Computed values

As measured, unstrained TaSe2 (P63/mmc) has a volume of 21.75 Å³/atom (diffraction). 1T-TaSe2 in P-3m1 (-0.75% biaxial strain in the (0001) plane) was studied in rev-vdW-DF2, where its volume equals 22.1 Å3/atom.